Calculations on wurtzite aluminium nitride (+1.6% biaxial strain in the (10-10) plane) with LDA yield a volume of 10.4 Å³/atom. Experimentally, unstrained AlN (P63mc) has a volume of 10.43 Å³/atom (diffraction).